[r2SCAN+D3(BJ)] Sn₂VSe₆ in R3̄, No. 148 (remark: not the ground state; doubtful): ΔHf = -0.5 eV/atom
[HSE06 hybrid DFT] Al5Se8, (001) film, about 10 Å thick: E_vac − EF = 6.0 eV
[HISS] WRbCl₆ in R3̄m, No. 166, vanadium at the W position, 1 of 4 replaced: total spin magnetic moment of the cell = 3 μ_B, largest atomic spin magnetic moment = 1.012 μ_B
[GGA-PBEsol] CuMgBa₄Ge₄O₁₄ in P4̄, No. 81: volume per atom = 16 Å^3/atom
[r2SCAN meta-GGA] Al₆MoNb in C2/m, No. 12: volume per atom = 15 Å^3/atom
[HSE06 hybrid DFT] strontium molybdate (SrMoO₄) in P2₁/c, No. 14: shortest interatomic contact = 1.749 Å
[GGA-PBEsol] Ba₄P₂O(110) slab in Cmce, No. 64, 13.0 Å thick film: surface energy γ = 0.6 J/m²
[HSE06 hybrid DFT] Sn₃MoVTe₁₀ in Cm, No. 8 (remark: doubtful: it includes the strain energy of another functional's geometry): ΔHf = -0.2 eV/atom
[GGA-PBEsol] Nb₆CP₂ in C2/m, No. 12: DOS within ~0.4 eV of EF = 0.462 states/eV per atom
[HISS+SOC] AgGaTe2 in P21/c, (100) surface, 7.6 Å film: electron affinity (EA) = 3.2 eV
[r2SCAN meta-GGA] ordered Cd₀.₅Zn₀.₅Se₀.₅Te₀.₅ in Pm, No. 6, Bi at the Te position (BiTe) (next to 1 Cd and 3 Zn), 1 of 8 replaced: calculated largest gap near EF = 0.800 eV, calculated E_gap (HOMO-LUMO) = 0.000 eV
[r2SCAN meta-GGA] MgY2Ni9 in R3m: volume per atom = 14 Å^3/atom
[GGA-PBEsol] ilmenite cobalt metatitanate: ΔHf = -2.1 eV/atom; vs measured: formation enthalpy -1208 kJ/mol (298 K, Kubaschewski's thermochemical tables)
[HSE06 hybrid DFT] Cu₂NiMo(110) slab in P4mm, No. 99, 5.5 Å thick film (remark: doubtful): DOS within ~0.2 eV of EF = 0.630 states/eV per atom
[r2SCAN meta-GGA] NaPd3Ge2 in Imma, Ag substituting for Pd (site 2 of 2), 1 in 18: DOS within ~0.4 eV of EF = 0.216 states/eV per atom
[r2SCAN+D3(BJ)-ATM] Cu₂CaSr₂ in P4/mbm, No. 127: DOS within ~0.4 eV of EF = 0.616 states/eV per atom
[optB88-vdW] Mg2YPt9 in P4/mmm: DOS within ~0.4 eV of EF = 0.773 states/eV per atom
[HSE06 hybrid DFT] In3Ga2P2As3 in Cm, (010) surface, 6.2 Å film: surface energy γ = 0.7 J/m²
[r2SCAN+rVV10] Al₂GaPdRh₂Hf₃ in Cm, No. 8, Co at the Rh position (CoRh), 1 of 6 replaced: substitution energy = 1.2 eV
[WC] RuFe₈Si₁₅ in I4mm, No. 107: DOS within ~0.4 eV of EF = 0.454 states/eV per atom
[GGA-PBEsol] 9R Li in R-3m: volume per atom = 20 Å^3/atom; vs measured: volume 21.06 Å³/atom (20 K, diffraction)
[HISS] InY₃O₆ in R3̄, No. 148: calculated largest gap near EF = 6.163 eV, calculated E_gap (HOMO-LUMO) = 6.163 eV; vs measured: Y1.5In0.5O3 (alloy, Ia-3): band gap 4.7 eV (film, UV-vis transmission)
[HSE06+D3] ZrHf₂S₅Te in P1, No. 1: mean nearest-neighbour (NN) distance of zirconium for a coordination number of 6 = 2.612 Å
[r2SCAN meta-GGA] PdCa₃Ba(100) slab in I4mm, No. 107, 5.7 Å thick film: average nearest-neighbor distance ⟨dNN⟩ = 2.821 Å, separation of the film's two opposite outermost atomic planes = 4.141 Å, shortest interatomic contact = 2.699 Å